Simulation summary

Calculations on Ni2CuGa4 (space group I4/mmm) with HSE06 (remark: without LO-TO splitting) yield a highest phonon wavenumber at q = 0 (without LO–TO splitting) of 264 cm^-1.

With r²SCAN, we obtain for orthorhombic magnesium vanadium oxide MgVO3 (space group Cmcm) (remark: without LO-TO splitting) a highest phonon wavenumber at q = 0 (without LO–TO splitting) of 994 cm^-1.

Calculations on rhombohedral calcium rhenium fluoride CaReF6 (space group R-3) (biaxial ε∥ = -2%, (11-20) plane) with PET-OMat-S (machine-learned potential) (remark: without LO-TO splitting) yield a highest phonon wavenumber at q = 0 (without LO–TO splitting) of 629 cm^-1.

With r²SCAN, we obtain for Ba2PdGa (space group R3m) (remark: without LO-TO splitting) a highest phonon wavenumber at q = 0 (without LO–TO splitting) of 157 cm^-1.

With MACE-MPA-0 (machine-learned potential), we obtain for trigonal beryllium mercury zinc oxide Be2HgZn3O6 (space group P3m1) (remark: without LO-TO splitting) a highest phonon wavenumber at q = 0 (without LO–TO splitting) of 899 cm^-1.

With MACE-MPA-0 (machine-learned potential), we obtain for monoclinic Ta-Pt compound TaPt5 (space group C2/m) ((001) plane strained biaxially by +3%, remaining dimensions unchanged) (remark: without LO-TO splitting) a highest phonon wavenumber at q = 0 (without LO–TO splitting) of 141 cm^-1.

Calculations on fergusonite LaNbO4 ((001) plane strained biaxially by +2.4%, remaining dimensions unchanged) with r²SCAN (remark: without LO-TO splitting) yield a highest phonon wavenumber at q = 0 (without LO–TO splitting) of 796 cm^-1. When LaNbO4 (C2/c) is measured, the highest zone-centre phonon is 803 cm⁻¹ (at room temperature, by Raman spectroscopy, on a polycrystal).

With r²SCAN, we obtain for Sc4LiCu (space group Cmmm) (remark: without LO-TO splitting) a highest phonon wavenumber at q = 0 (without LO–TO splitting) of 376 cm^-1.

With PET-OMat-S (machine-learned potential), we obtain for Ta10VCr (space group C2/m) (remark: without LO-TO splitting) a highest phonon wavenumber at q = 0 (without LO–TO splitting) of 208 cm^-1.

Calculations on Mg5OSe4 (space group Immm) with MACE-MPA-0 (machine-learned potential) (remark: without LO-TO splitting) yield a highest phonon wavenumber at q = 0 (without LO–TO splitting) of 370 cm^-1.

Calculations on CrB-type YSi (space group Cmcm) (-0.8% axial strain in the [100] direction) with r²SCAN (remark: without LO-TO splitting) yield a highest phonon wavenumber at q = 0 (without LO–TO splitting) of 336 cm^-1.

Calculations on hexagonal Nb-Ru compound NbRu3 (space group P63/mmc) (fixed VRu3 cell) with r²SCAN (remark: without LO-TO splitting) yield a highest phonon wavenumber at q = 0 (without LO–TO splitting) of 265 cm^-1.

Calculations on LiGaS2 (space group I-42d) with r²SCAN (remark: without LO-TO splitting) yield a highest phonon wavenumber at q = 0 (without LO–TO splitting) of 380 cm^-1.

Calculations on trigonal gallium tin antimonide GaSnSb (space group P-3m1) with LDA (remark: without LO-TO splitting) yield a highest phonon wavenumber at q = 0 (without LO–TO splitting) of 250 cm^-1.

Calculations on CuAu-type AgInS2 with PBEsol (remark: without LO-TO splitting) yield a highest phonon wavenumber at q = 0 (without LO–TO splitting) of 289 cm^-1.

Calculations on Mg3ZnO4 (space group Pmm2) with PBEsol (remark: without LO-TO splitting) yield a highest phonon wavenumber at q = 0 (without LO–TO splitting) of 549 cm^-1.